Cs3K2Cl5 in P4/mmm, no. 123 by PET-MAD-S 1.6 (machine-learned potential) => modulus of rigidity (Hill average) 8.59 GPa, Hill-averaged Young's modulus 22.42 GPa, elastic stiffness coefficient c11 43.51 GPa, elastic stiffness coefficient c12 6.95 GPa, elastic stiffness coefficient c13 6.85 GPa, elastic stiffness coefficient c33 44.70 GPa
Sn2RuTaO6 in Fm-3m, no. 225 by WC => magnetic moment per atom 0.05 μ_B/atom
pyrochlore Bi2Sn2O7 in Fd-3m by DFT (PBEsol) => a-axis length 10.63 Å, D_calc 8.490 g/cm^3, mean nearest-neighbour (NN) spacing 2.135 Å, minimum distance from Sn to its nearest neighbors 2.073 Å, longest center-to-vertex distance in the Sn coordination polyhedron 2.073 Å
cobalt phosphorus trisulfide (CoPS3) in C2/m, no. 12 by rev-vdW-DF2 => D_calc 3.568 g/cm^3, mean nearest-neighbour (NN) spacing 2.159 Å, a-axis length 5.790 Å, cell length b 9.996 Å, cell parameter along the c axis 6.281 Å, β angle of the conventional unit cell 107.6 °; vs experiment: a = 5.844, b = 10.127, c = 6.562 Å (monoclinic C2/m, diffraction, on the paper's own axes)
Fe2CoNi in P4/mmm, no. 123, +0.5% (001) biaxial strain by DFT (LDA) => DOS near EF (about ±0.2 eV) 1.583 states/eV per atom, mean Fermi velocity ⟨vF⟩ 2.113 10⁵ m/s, spin polarisation near the Fermi level 37.67 %, largest local spin magnetic moment μ_spin 1.752 μ_B, E_strain 0.496 meV/atom, mean in-plane stress σ∥ (positive = tensile) 1.718 GPa
Ge9Si in R3m by PET-OMAD-S (machine-learned potential) => elastic stiffness coefficient c44 36.69 GPa
In4GaAlAs6 in P3m1, no. 156 by DFT (LDA) (remark: doubtful) => modulus of rigidity (Hill average) 26.29 GPa, Hill-averaged Young's modulus 69.34 GPa, elastic stiffness coefficient c11 99.41 GPa, elastic stiffness coefficient c12 54.17 GPa, elastic stiffness coefficient c13 36.14 GPa, elastic stiffness coefficient c33 121.6 GPa
Al2PAs in P-4m2 by GW (G₀W₀@PBE) => calculated electronic band gap 2.12 eV
Cd3SSeTe in P3m1, no. 156 by DFT (PBE) (remark: without LO-TO splitting) => highest-frequency Γ mode without LO–TO splitting 251 cm⁻¹
alpha-silicon nitride, uniaxial strain ∥ [0001]: +1.2% by HSE06@PBE => calculated electronic band gap 6.24 eV; vs experiment: unstrained Si3N4 (P31c): optical gap = 5.6 eV (powder, diffuse reflectance edge)
Ga2B2AsPSb2 in Pm by PET-OMat-S+D3(BJ) (machine-learned potential) => Debye temperature ΘD from the average sound velocity 343.9 K
chromium oxybromide (CrOBr), sheet by DFT (r2SCAN) => electron affinity 4.67 eV
InS, sheet, +1.5% biaxial strain in its plane by DFT (PBEsol) => ionization potential 6.30 eV
Sn3Si5 in Amm2, no. 38 by GFN1-xTB (tight binding) (remark: without LO-TO splitting) => highest-frequency Γ mode without LO–TO splitting 466 cm⁻¹
GaGeSbSe4 in I-4m2, no. 119, P = 6 GPa by CHGNet 0.3.0 (machine-learned potential) => volume 22.3 Å3/atom
CdHg3S4 in P3m1, no. 156 by PET-OMat-S (machine-learned potential) => volume 26.8 Å3/atom
NaTl2MnF6 in I4/mmm by PBE+U => calculated band gap on the k-point mesh, which may exceed the true gap (0 if below 0.1 eV) 1.76 eV
YMo4N5 in P4/mmm, -1.5% uniaxial strain along [001] by DFT (PBE) => DOS near EF (about ±0.2 eV) 0.720 states/eV per atom
CaSrSn2O6 in P4/mmm, no. 123, P = 3 GPa by HSE06@PBE => calculated lowest direct bandgap 4.029 eV
TiWN2 in P-6m2, no. 187, in the HfWN2 lattice by BLYP+SOC => DOS near EF (about ±0.2 eV) 0.161 states/eV per atom, mean Fermi velocity ⟨vF⟩ 1.992 10⁵ m/s
In2Al3As5 in R3m, no. 160, +1% (0001) biaxial strain by DFT (PBE) => calculated electronic band gap 0.74 eV
VW3CN3 in P3m1, no. 156 by WC (remark: doubtful: it includes the strain energy of another functional's geometry) => E_f -0.49 eV/atom
HfSiC2 in P63mc by PET-MAD-S 1.6 (machine-learned potential) => modulus of rigidity (Hill average) 70.91 GPa, Hill-averaged Young's modulus 185.5 GPa, elastic stiffness coefficient c11 280.3 GPa, elastic stiffness coefficient c12 95.55 GPa, elastic stiffness coefficient c13 89.85 GPa, elastic stiffness coefficient c33 343.9 GPa
tin(IV) sulfide (SnS2) in I-42d, no. 122 by DFT (PBEsol) => B0 12 GPa; vs experiment: SnS2 (P-3m1): bulk modulus = 27.9 GPa